With r2SCAN, harmonic, we obtain for aluminum oxyfluoride (AlOF) (P-6m2) a r2SCAN-calculated lowest optical vibrational frequency at Γ (minus sign for imaginary modes) of 285 1/cm, a highest Γ-point phonon frequency without LO-TO splitting (r2SCAN) of 721 1/cm, a lowest wavenumber of the cell-doubling phonons calculated with r2SCAN (negative if imaginary) of 126 1/cm, a frequency of the most unstable phonon mode from r2SCAN (negative, or 0 if all modes are stable) of 0 1/cm, an ω_max (r2SCAN) of 922 1/cm and a mode-averaged phonon frequency ω_avg from the r2SCAN meta-GGA of 445 1/cm.

With r2SCAN, harmonic, we obtain for MgSi12C12 (P-6m2) a r2SCAN-calculated lowest optical vibrational frequency at Γ (minus sign for imaginary modes) of 26 1/cm, a highest Γ-point phonon frequency without LO-TO splitting (r2SCAN) of 968 1/cm, a lowest wavenumber of the cell-doubling phonons calculated with r2SCAN (negative if imaginary) of -22 1/cm, a frequency of the most unstable phonon mode from r2SCAN (negative, or 0 if all modes are stable) of -22 1/cm and an ω_max (r2SCAN) of 968 1/cm.

With r2SCAN, harmonic, we obtain for KTaO3 (Pm-3m) a r2SCAN-calculated lowest optical vibrational frequency at Γ (minus sign for imaginary modes) of -19 1/cm, a highest Γ-point phonon frequency without LO-TO splitting (r2SCAN) of 531 1/cm, a lowest wavenumber of the cell-doubling phonons calculated with r2SCAN (negative if imaginary) of 42 1/cm, a frequency of the most unstable phonon mode from r2SCAN (negative, or 0 if all modes are stable) of -19 1/cm, an ω_max (r2SCAN) of 929 1/cm and an ω_tilt of the octahedra in r2SCAN (< 0 if imaginary) of 159 1/cm. In experiments on it, the highest zone-centre phonon is 546 cm⁻¹ (single crystal, 300 K, hyper-Raman scattering).

Calculations on MgAl2SiAs4 (I-42m) with r2SCAN, harmonic yield a r2SCAN-calculated lowest optical vibrational frequency at Γ (minus sign for imaginary modes) of 94 1/cm, a highest Γ-point phonon frequency without LO-TO splitting (r2SCAN) of 396 1/cm, a lowest wavenumber of the cell-doubling phonons calculated with r2SCAN (negative if imaginary) of 73 1/cm, a frequency of the most unstable phonon mode from r2SCAN (negative, or 0 if all modes are stable) of 0 1/cm, an ω_max (r2SCAN) of 415 1/cm and a mode-averaged phonon frequency ω_avg from the r2SCAN meta-GGA of 235 1/cm.

Calculations on Ca4YScN4 (P-3m1) (at: M) with r2SCAN+rVV10, harmonic yield a r2SCAN-calculated lowest optical vibrational frequency at Γ (minus sign for imaginary modes) of 14 1/cm, a highest Γ-point phonon frequency without LO-TO splitting (r2SCAN) of 572 1/cm, a lowest wavenumber of the cell-doubling phonons calculated with r2SCAN (negative if imaginary) of 9 1/cm, a frequency of the most unstable phonon mode from r2SCAN (negative, or 0 if all modes are stable) of 0 1/cm, an ω_max (r2SCAN) of 572 1/cm and a mode-averaged phonon frequency ω_avg from the r2SCAN meta-GGA of 282 1/cm.

With r2SCAN+rVV10, harmonic, we obtain for Cd2B9N9 (P2/m) a r2SCAN-calculated lowest optical vibrational frequency at Γ (minus sign for imaginary modes) of -1 1/cm, a highest Γ-point phonon frequency without LO-TO splitting (r2SCAN) of 1504 1/cm, a lowest wavenumber of the cell-doubling phonons calculated with r2SCAN (negative if imaginary) of -40 1/cm, a frequency of the most unstable phonon mode from r2SCAN (negative, or 0 if all modes are stable) of -40 1/cm and an ω_max (r2SCAN) of 1606 1/cm.

With r2SCAN+rVV10, harmonic, we obtain for Sn3As4 (P-43m) a r2SCAN-calculated lowest optical vibrational frequency at Γ (minus sign for imaginary modes) of 59 1/cm, a highest Γ-point phonon frequency without LO-TO splitting (r2SCAN) of 227 1/cm, a lowest wavenumber of the cell-doubling phonons calculated with r2SCAN (negative if imaginary) of 32 1/cm, a frequency of the most unstable phonon mode from r2SCAN (negative, or 0 if all modes are stable) of 0 1/cm, an ω_max (r2SCAN) of 238 1/cm and a mode-averaged phonon frequency ω_avg from the r2SCAN meta-GGA of 144 1/cm.

With r2SCAN+rVV10, harmonic, we obtain for K3Bi2InS6 (P-3m1) a r2SCAN-calculated lowest optical vibrational frequency at Γ (minus sign for imaginary modes) of 28 1/cm, a highest Γ-point phonon frequency without LO-TO splitting (r2SCAN) of 286 1/cm, a lowest wavenumber of the cell-doubling phonons calculated with r2SCAN (negative if imaginary) of 17 1/cm, a frequency of the most unstable phonon mode from r2SCAN (negative, or 0 if all modes are stable) of 0 1/cm, an ω_max (r2SCAN) of 290 1/cm and a mode-averaged phonon frequency ω_avg from the r2SCAN meta-GGA of 154 1/cm.